How well do first-principles methods describe NaLuP2S6 (P-1)?

Volume
- calculated, r2SCAN: 22.26 Å³/atom
- expt.: 21.83 Å³/atom (298 K, diffraction)